PET-OMat-S (machine-learned potential) run on monoclinic Si1 Sn1 (Cm) finished: average volume per atom = 27.5 Å3/atom
PET-MAD-S 1.6 (machine-learned potential) run on hexagonal N6 Nb5 (P6₃/mcm), -2% (112̄0) biaxial strain finished: average volume per atom = 10.8 Å3/atom; vs measured: unstrained N6 Nb5 (P63/mcm): volume = 11.02 Å³/atom (diffraction)